DFT results

Task: estimate the DFT-HSE06 result for Cd₂ZnSTe₂ [P3m1, No. 156].
Answer: volume 30.0 Å³/atom

Task: estimate the r²SCANh result for ZnCd₃RbPAs₂ [Pmm2, No. 25].
Answer: calculated band gap 0.98 eV

Task: estimate the DFT-PBEsol result for In₂Ga₂P₃Bi [R3m, No. 160].
Answer: formation energy -0.13 eV/atom

Q: What does optPBE-vdW give for Zr₃S₃SeTe₂ [Cm, No. 8] (-1.5% biaxial strain in the (001) plane)?
A: The volume is 26.8 Å³/atom.

Q: What does DFT-r2SCAN give for Al₃P₂As [P3m1, No. 156] (at 3 GPa)?
A: The volume is 20.6 Å³/atom.

Q: What does PET-MAD-S 1.6 (machine-learned potential) give for Pb₂Cs₂BrCl₅ [Cm, No. 8]?
A: The formation energy is -1.76 eV/atom.

Q: What does r²SCAN+D3(BJ)-ATM give for TaHfAlO₆ [P4₂nm, No. 102] (on the lattice of ScHfTaO6) (remark: without LO-TO splitting)?
A: The highest zone-center phonon is 766 cm-1.

Task: estimate the TASK result for BeMgCsBr₅ [P1, No. 1].
Answer: calculated band gap 7.48 eV

Task: estimate the vdW-DF result for ReNb₂ZrS₈ [P3m1, No. 156] (+1.6% biaxial strain in the (0001) plane) (remark: doubtful: a missing or small moment may come from starting with too little spin, or none).
Answer: magnetic moment 0.00 μB/atom

Task: estimate the DFT-r2SCAN result for Al₅N₂P₃ [R3m, No. 160] (-2.4% uniaxial strain along [11-20]) (remark: without LO-TO splitting).
Answer: highest zone-center phonon 739 cm-1

Task: estimate the DFT-PBEsol result for PbIn₂CaBr₆ [R3, No. 146].
Answer: volume 35.5 Å³/atom

Task: estimate the DFT-PBEsol result for BaMgN4 [C2].
Answer: volume 15.0 Å³/atom

Q: What does DFT-r2SCAN give for Cu₂NaKSe₂ [P3̄m1, No. 164] (-3% biaxial strain in the (0001) plane, other dimensions held)?
A: The lowest optical phonon at the zone centre (negative if imaginary) is 55.21 cm⁻¹.

Q: What does mTASK give for Sn₃NbS₇Se [P3m1, No. 156]?
A: The density of states within about 0.4 eV of the Fermi level is 0.174 states/eV per atom.

Task: estimate the AM05 result for AuNi7 [Fm-3m].
Answer: magnetic moment 0.49 μB/atom

Task: estimate the optB88-vdW result for LuScTe₃ [Cmc2₁, No. 36] (remark: doubtful).
Answer: electron effective mass 0.61 m_e

Task: estimate the DFT-HSE06 result for Mn₂MgP₂ [P3̄m1, No. 164] (remark: doubtful; without LO-TO splitting).
Answer: highest zone-center phonon 278 cm-1

Q: What does DFT (LDA) give for SnAl₂CaO₆ [R3, No. 146]?
A: The formation energy is -2.95 eV/atom.

Task: estimate the DFT-r2SCAN result for Fe₂Mn₄GeSi [P4̄m2, No. 115] (remark: doubtful).
Answer: magnetic moment 0.50 μB/atom

Task: estimate the r²SCAN+D3(BJ) result for SnZr₂S₂Se₄ [P3m1, No. 156] (-1.2% uniaxial strain along [11-20]).
Answer: lattice constant a 3.750 Å, lattice constant c 18.29 Å, density 5.115 g/cm³, mean distance to the nearest neighbour 2.632 Å, shortest distance from S to its first shell of neighbours 2.559 Å and longest distance from S to its first shell of neighbours 2.610 Å

Q: What does DFT-r2SCAN give for Bi₂CaO₆ [P3̄1m, No. 162]?
A: The volume is 14.7 Å³/atom.

Task: estimate the DFT-r2SCAN result for PtWZr₆ [I4/mmm, No. 139] (on the lattice of Nb6WPt).
Answer: density of states within about 0.2 eV of the Fermi level 1.002 states/eV per atom

Task: estimate the DFT-r2SCAN result for W₂GeSi₃ [C2, No. 5].
Answer: calculated band gap 0.00 eV

Task: estimate the B3LYP result for VCu₃S₃Se [R3m, No. 160] (+0.75% uniaxial strain along [11-20]).
Answer: volume 22.3 Å³/atom

Task: estimate the HISS result for HgGaAlTe4 [I-4].
Answer: calculated band gap 2.14 eV

Task: estimate the DFT-PBEsol result for Ba₃BrCl₅ [Amm2, No. 38].
Answer: volume 29.1 Å³/atom

Q: What does mBEEF give for ZnTe [F-43m] (-1.5% biaxial strain in the (001) plane)?
A: The volume is 28.7 Å³/atom.
When unstrained ZnTe (F-43m) is measured, the volume is 28.22 Å³/atom (diffraction).

Task: estimate the HSE06+D3(BJ) result for SiGeS₄ [I4₁/a, No. 88].
Answer: volume 20.7 Å³/atom

Q: What does HSE06+D3(BJ) give for Cu₂TeI₆ [R3̄, No. 148]?
A: The volume is 32.8 Å³/atom.

Task: estimate the DFT-HSE06 result for Ag₃NaSiSe₄ [P4̄3m, No. 215].
Answer: calculated smallest direct gap 1.586 eV

Task: estimate the PET-OMAD-S (machine-learned potential) result for WC-type molybdenum mononitride [P6̄m2, No. 187].
Answer: shear modulus (Hill average) 120.4 GPa, Young's modulus (Hill average) 321.6 GPa, elastic constant C11 484.7 GPa, elastic constant C12 195.0 GPa, elastic constant C13 259.9 GPa and elastic constant C33 565.7 GPa
In experiments on MoN (P63mc), the shear modulus is 190 GPa (ultrasonic sound velocities).

Task: estimate the HSE06+D3(BJ) result for Bi₃S₃O₂ [I4/mmm, No. 139] (+2.4% biaxial strain in the (001) plane).
Answer: calculated band gap 0.74 eV